According to r²SCAN, TiS3 (space group P21/m, No. 11) has a volume per atom of 19.4 Å³ per atom. In the lab, it shows a volume of 18.12 Å³/atom (293 K, diffraction).